Q: What does GGA-PBEsol give for rhombohedral TiTaCN (11-20) (R3m) (slab thickness = 7.7 Å)?
A: The vacuum work function is 3.7 eV.

Task: estimate the HSE06@PBE result for a freestanding sheet of monoclinic ordered SnS1.5Se0.5 (Pm) (layer count 1) (remark: doubtful).
Answer: ionisation energy 6.9 eV

Q: What does GGA-PBEsol give for orthorhombic LuLaB8 (Pmc21)?
A: The theoretical Eg is 0.0 eV.

Task: estimate the GGA-PBEsol result for oxygen replacing nitrogen in rocksalt HfN (Fm-3m) (site fraction 1/16).
Answer: density of electronic states g(E) within roughly 0.4 eV on either side of the Fermi level 0.300 states/eV per atom

Q: What does r2SCAN+D3(BJ) give for a freestanding sheet of monoclinic TiPtSe2Te2 (Cm) (2-layer-thick film)?
A: The ⟨dNN⟩ is 2.543 Å, the height difference Δz between the highest and lowest atoms is 9.585 Å and the average interlayer distance d is 6.253 Å.

Task: estimate the HSE06@PBE result for a sheet of Bi2Te3 (R-3m) (2 layers).
Answer: theoretical Eg 0.8 eV
Experimentally, Bi2Te3 (R-3m) has a band gap of 0.5 eV (film, 1 layer, In situ ARPES).

Task: estimate the r²SCAN result for Ge (111) (19.7-Å-thick slab passivated with hydrogen).
Answer: ionisation energy 4.5 eV

Q: What does GGA-PBE give for yavapaiite-type BaMoP2O8 (remark: doubtful: it includes the strain energy of another functional's geometry)?
A: The formation energy is -2.4 eV atom⁻¹.

Q: What does r²SCAN give for Cu (001) (slab thickness = 10.7 Å)?
A: The vacuum work function is 4.5 eV.
Experiment gives it a work function of 4.6 eV (single crystal, (001) face).

Q: What does GGA-PBE give for As substituting for Te in pyrite-type MgTe2 (Pa-3) (1 in 16)?
A: The theoretical widest band gap in the vicinity of the Fermi level is 0.955 eV and the theoretical HOMO-LUMO energy gap ΔEHL is 0.000 eV.

Task: estimate the MACE-MPA-0 (machine-learned potential) result for Hf3MoW2N6 (P3).
Answer: formation energy -0.9 eV atom⁻¹

Task: estimate the r2SCAN0 result for silver replacing manganese in monoclinic Cs2MnTe2 (C2/c) (site fraction 1/6).
Answer: theoretical widest band gap in the vicinity of the Fermi level 2.500 eV, theoretical HOMO-LUMO energy gap ΔEHL 1.160 eV, net spin magnetisation per cell 4 Bohr magnetons and maximum site-projected spin moment 4.503 Bohr magnetons